Computed values

rock-salt InAs (Fm-3m) | PET-OMAD-S (machine-learned potential) | volume: 22.6 Å³/atom [experiment: InAs (F-43m): volume = 27.79 Å³/atom (diffraction)]